Calculated properties

## alpha-Ti, +1% uniaxial deformation along [1-100]
GGA-PBE results
remark: without LO-TO splitting
top zone-centre optical mode: 180 1/cm

## cubic FeSe (space group Fm-3m, no. 225), at 3 GPa
GGA-PBEsol results
atomic volume: 15 Å^3/atom
experimental value: FeSe (P4/nmm) at ambient pressure: volume = 19.65 Å³/atom (293 K, diffraction)

## IrNi2Si6 (space group I4/mmm), at 4.5 GPa
RPBE results
N(E) within ~0.2 eV of EF: 0.176 states/eV per atom

## trigonal CoAg2Al5 (space group P-3m1, no. 164), -0.8% uniaxial deformation along [0001]
GGA-PBE results
mean ε_trans: 0.239 %

## tetragonal Si2CGe (space group P-4m2, no. 115)
r²SCAN results
lowest ω_opt(Γ) (< 0 if imaginary): 167.3 1/cm

## hexagonal CaIn2P2 (space group P63/mmc, no. 194)
GGA-PBEsol results
remark: without LO-TO splitting
top zone-centre optical mode: 294 1/cm

## trigonal In3GaTe2Se2 (space group P3m1, no. 156), +2% [1-100] uniaxial strain, lateral dimensions fixed
r²SCAN+D3(BJ) results
computed Eg: 0.5 eV

## orthorhombic CdHgV2O7 (space group Ima2, no. 46)
r²SCAN results
magnetic moment per atom: 0.0 Bohr magnetons per atom

## tetragonal SrNi2Ge2 (space group I4/mmm, no. 139), +1% uniaxial deformation along [001]
GGA-PBE results
computed Eg: 0.0 eV
experimental value: unstrained SrNi2Ge2 (ThCr2Si2 type, I4/mmm): band gap = 0 eV (a metal, no gap)

## monoclinic Li2AsPS6 (space group Cm, no. 8), +1% (100) biaxial strain
r²SCAN results
atomic volume: 22 Å^3/atom

## antifluorite Li2S
HSE06@PBE results
computed Eg: 4.3 eV

## hexagonal Co2Ti2SiGe (space group P-6m2, no. 187)
GGA-PBEsol results
magnetic moment per atom: 0.4 Bohr magnetons per atom

## cubic RbZnF3
r²SCAN results
atomic volume: 14 Å^3/atom
experimental value: RbZnF3 (P63/mmc): volume = 14.50 Å³/atom (diffraction)

## trigonal In3GaSe2S2 (space group P3m1, no. 156), -3% (0001) biaxial strain
PET-OMat-S+D3(BJ) (machine-learned potential) results
lowest ω_opt(Γ) (< 0 if imaginary): 20.10 1/cm

## tetragonal Cs2SrV4O12 (space group P4/mmm, no. 123), -3% uniaxial deformation along [001]
r²SCAN results
mean ε_trans: 0.808 %

## Ir3CoAl6 (space group P3m1)
AM05 results
formation energy: -0.6 eV/atom

## KInHf2O6 (space group P4/mmm), at 5 GPa
r²SCAN results
computed Eg^dir: 0.944 eV

## Ag3In3SnSb (space group Pm), +2.4% biaxial strain in the (010) plane
r²SCAN results
mean in-plane stress σ∥ (positive = tensile): 0.622 GPa

## cubic AuAg2Sn (space group Fm-3m, no. 225)
GGA-PBE results
remark: doubtful: the cell is unstable against strain in DFT
c11: 73.74 GPa
c12: 88.63 GPa
c44: 31.53 GPa

## TeMoO6, sheet, on the lattice of WMoO6
GGA-PBEsol results
remark: doubtful
work function Φ: 8.1 eV

## rhombohedral Li2ZrWO6 (space group R3, no. 146), (0001) plane strained biaxially by -4.5%, remaining dimensions unchanged
GGA-PBE results
computed Eg: 3.3 eV

## cubic TiSb (space group Fm-3m, no. 225)
PET-OMAD-S (machine-learned potential) results
atomic volume: 21 Å^3/atom
experimental value: TiSb (P63/mmc): volume = 22.91 Å³/atom (diffraction)

## As2RuFeO6 (space group R3m)
PET-OMat-S (machine-learned potential) results
atomic volume: 14 Å^3/atom

## orthorhombic LiBiZr2Se6 (space group Pmm2, no. 25), at 1.5 GPa
PBE0 results
computed Eg: 1.7 eV